Calculated properties

According to PBE, PdNi [P-6m2] (spins alternating (10-11) planes) has a theoretical density of 10.23 g/cc and an avg. NN distance r<sub>NN</sub> of 2.601 Å.

At the rev-vdW-DF2 level, NbW<sub>2</sub>MoSe<sub>8</sub> [Pmm2] (-2% uniaxial strain along [001]) shows an a-axis length of 3.358 Å, a cell length b of 12.97 Å, a lattice parameter c of 5.673 Å, a theoretical density of 7.987 g/cc, an avg. NN distance r<sub>NN</sub> of 2.540 Å and a minimum first-shell distance around Se of 2.529 Å.

At the r2SCAN+D3(BJ) level, calcite LuBO3 [R-3c] shows a conduction-band effective mass of 0.47 m_0.

At the optB88-vdW level, Sr<sub>2</sub>TiSnO<sub>6</sub> [I4/m] shows an atomic volume of 13.0 Å³/atom.

According to GW (G₀W₀@PBE), cubic KSF has a computed direct gap E<sub>g</sub>,dir of 11.81 eV. As measured, it has an optical gap of 9.6 eV (powder, 7.3 K, exciton peak in synchrotron VUV luminescence excitation spectrum).

At the PBEsol level, MgHgSeTe [R3m] shows a lowest optical-branch frequency at the BZ center (negative for an imaginary mode) of 29.77 cm-1.

At the vdW-DF-cx level, Ta<sub>4</sub>NBr [P4mm] (remark: doubtful: the k-mesh, or the interpolation on it, may be too coarse) shows a DOS near E<sub>F</sub> (about ±0.2 eV) of 0.598 states/eV per atom.

According to optB88-vdW, CdI2-type silicon(IV) sulfide [P-3m1] has an atomic volume of 18.4 Å³/atom. Experiment gives SiS2 (I-42d) a volume of 21.34 Å³/atom (diffraction).